Simulation summary

GGA-PBEsol run on TiGeSi2N4O2 (#1), uniaxial strain ∥ [010]: +1.2% finished: volume = 13.3 Å³ per atom
GGA-PBEsol run on InGaO3 (#155), (0001) biaxial strain, ε = +0.5% finished: volume = 11.3 Å³ per atom [experiment: unstrained InGaO3 (P63/mmc): volume = 11.42 Å³/atom (diffraction)]
r2SCAN meta-GGA run on ordered Sn0.25Ge0.75O2 (#3), uniaxial strain ∥ [001]: +1% finished: electron effective mass m* = 0.22 m_0
PET-OMAD-S (machine-learned potential) run on MoSTe (#160) finished: formation enthalpy = -0.57 eV/atom
PET-OMat-S (machine-learned potential) run on ZrSi3C2Ge2 (#160), pressure: 16 GPa finished: volume = 13.7 Å³ per atom
GGA-PBE run on magnesium selenide (#186), under +2.4% shear between [11-20] and [1-100] finished: electron effective mass m* = 0.19 m_0
revPBE run on HfGeSi4N8 (#6) (remark: doubtful: it includes the strain energy of another functional's geometry) finished: formation enthalpy = -0.66 eV/atom
GGA-PBE run on chromium nitride (#187), under +2.25% shear between [1-100] and [11-20] finished: average nearest-neighbour interatomic distance = 2.010 Å, shortest N–neighbor distance in the first coordination shell = 2.010 Å, maximum first-shell bond length around nitrogen = 2.030 Å